DFT results

- ruthenium tetroxide (C2/c, monoclinic), [001] axis strained uniaxially by -0.8%: PET-OMAD-S+D3(BJ) (machine-learned potential) mean atomic volume 15 Å^3/atom
- ruthenium cobalt nickel silicide (RuCo2NiSi8) (C2/m, monoclinic), pressurized to 6 GPa: GFN1-xTB (tight binding) mean atomic volume 14 Å^3/atom
- intermetallic W2CoAl5 (P4/mmm, tetragonal): PW91 mean atomic volume 15 Å^3/atom
- PtCo3GeSi3 (R3, rhombohedral), pressurized to 7.5 GPa: MACE-MPA-0 (machine-learned potential) mean atomic volume 12 Å^3/atom
- ZrNb4C2N3 (R-3m): PET-MAD-S 1.6 (machine-learned potential) mean atomic volume 11 Å^3/atom
- intermetallic Ni2CuSn (F-43m, cubic), pressurized to 1.5 GPa: r2SCAN mean atomic volume 13 Å^3/atom; vs experiment: Ni2CuSn (Fm-3m) at ambient pressure: volume = 13.05 Å³/atom (diffraction)
- Pb3Cl5Br (Cmc21), at 4.5 GPa: LDA mean atomic volume 23 Å^3/atom
- indium phosphide: PBEsol mean atomic volume 25 Å^3/atom; vs experiment: volume = 25.27 Å³/atom (diffraction)
- silica (P41212, tetragonal), pressurized to 4 GPa: vdW-DF mean atomic volume 12 Å^3/atom; vs experiment: SiO2 (P41212) at ambient pressure: volume = 14.11 Å³/atom (10 K, diffraction)
- Mg2CdZnO4 (Cm): PBE mean atomic volume 13 Å^3/atom
- tin zinc oxide (SnZnO2) (P4/nmm, tetragonal): rev-vdW-DF2 mean atomic volume 17 Å^3/atom
- tantalum aluminum carbide (Ta2Al3C4) (P63/mmc, hexagonal), pressurized to 5 GPa: r2SCAN mean atomic volume 11 Å^3/atom
- In3GaTe2Se2 (F222, orthorhombic): PET-OMat-S (machine-learned potential) mean atomic volume 30 Å^3/atom
- intermetallic CoCu2Al3 (P4/mmm, tetragonal): PET-OMat-S (machine-learned potential) mean atomic volume 13 Å^3/atom
- intermetallic Co3PdPt2 (P3m1, trigonal): MACE-MPA-0 (machine-learned potential) mean atomic volume 14 Å^3/atom
- titanium platinum silicide (TiPt3Si4) (Pm, monoclinic): r²SCAN+rVV10 mean atomic volume 15 Å^3/atom
- InGaAl2As3Sb (P21), at 1.5 GPa: PET-MAD-S 1.6 (machine-learned potential) mean atomic volume 25 Å^3/atom
- InBN2 (P3m1, trigonal): PET-OMat-S (machine-learned potential) mean atomic volume 11 Å^3/atom
- paratellurite (tellurium dioxide): PBEsol mean atomic volume 15 Å^3/atom; vs experiment: volume = 14.66 Å³/atom (diffraction)
- PbSnSeTe (P4/mmm, tetragonal), [110] axis strained uniaxially by +2%: PET-OMat-S (machine-learned potential) mean atomic volume 32 Å^3/atom
- MoTi2Al6 (C222): PET-OMat-S (machine-learned potential) mean atomic volume 16 Å^3/atom
- SnSi3CGe3 (Cm, monoclinic), +1.5% isotropic strain within the (001) plane: PBEsol mean atomic volume 20 Å^3/atom
- intermetallic Li5CdAg6Sn4 (Fmm2, orthorhombic), [001] axis strained uniaxially by -3%: CHGNet 0.3.0 (machine-learned potential) mean atomic volume 19 Å^3/atom
- Cd3Al2Pb3C2 (P-6m2), at 3 GPa: PBEsol mean atomic volume 21 Å^3/atom
- lead aluminum bismuth oxide (Pb2AlBiO6) (Fm-3m, cubic), pressurized to 4 GPa: PBEsol mean atomic volume 12 Å^3/atom
- PbCdSSe (R3m), +3% biaxial strain in the (11-20) plane: PET-OMAD-S (machine-learned potential) mean atomic volume 25 Å^3/atom
- TiNbC2 (P4/mmm): PBEsol mean atomic volume 10 Å^3/atom
- RuIr3Ni2Si3 (P3m1): PBEsol mean atomic volume 14 Å^3/atom
- WMoS3Te (P3m1, trigonal), +3% isotropic strain within the (0001) plane: PBE+D3(BJ) mean atomic volume 20 Å^3/atom
- cadmium zinc sulfide (Cd3ZnS4) (Cm, monoclinic): PBE mean atomic volume 24 Å^3/atom
- CdGeAs2 (Aem2): PBE mean atomic volume 26 Å^3/atom
- TiReS3Se (P3m1): PBE+D3(BJ) mean atomic volume 18 Å^3/atom